DFT results

- NiV in Pm-3m: optB88-vdW+SOC magnetic moment 0.64 μB per atom
- GaCoMn2 in F-43m, #216: MS2 (remark: doubtful: the run may have ended in a false, metastable or unconverged electronic or spin state) magnetic moment 2.00 μB per atom; vs experiment: saturation moment per atom = 0.495 μB (polycrystal, 5 K, SQUID)
- Pt2MnMg in Pmmm, #47, +2.25% uniaxial strain along [110]: DFT (LDA) magnetic moment 0.00 μB per atom
- Nb6Mo4CoRu in I4/mmm: DFT-HSE06 magnetic moment 0.12 μB per atom
- FeMgO2 in P4/mmm, #123: DFT-PBEsol magnetic moment 1.00 μB per atom
- In2MoNaF6 in Fm-3m, #225: HISS magnetic moment 0.30 μB per atom
- GaFe in Cmcm, #63: BEEF-vdW (remark: not the ground state) magnetic moment 1.01 μB per atom
- AlFeRuTi in I-4m2, #119: DFT-r2SCAN magnetic moment 0.23 μB per atom
- gadolinium sesquioxide (Gd2O3) in C2/m, #12, on the lattice of In2O3: DFT-r2SCAN magnetic moment 2.80 μB per atom
- CoLu2MgO6 in R-3, #148: DFT-PBEsol magnetic moment 0.10 μB per atom
- Mn5Pt in Cmmm: AM05 (remark: doubtful: the run may have ended in a false, metastable or unconverged electronic or spin state) magnetic moment 0.00 μB per atom
- FeCo2Ga in Fm-3m, +0.8% biaxial strain in the (001) plane: DFT-r2SCAN magnetic moment 1.30 μB per atom; vs experiment: unstrained FeCo2Ga (Fm-3m): saturation moment per atom = 1.29 μB (at 4.2 or 5 K)
- MnTiF6 in Fm-3m, -2% uniaxial strain along [111]: DFT-PBEsol magnetic moment 0.62 μB per atom
- InWV2 in P4/mmm, #123, on the lattice of Ti2WIn: HISS magnetic moment 0.95 μB per atom
- 1T-Gd2CCl2 in P-3m1: rVV10 magnetic moment 2.80 μB per atom
- RhRbF6 in R-3m, #166: DFT-HSE06 magnetic moment 0.25 μB per atom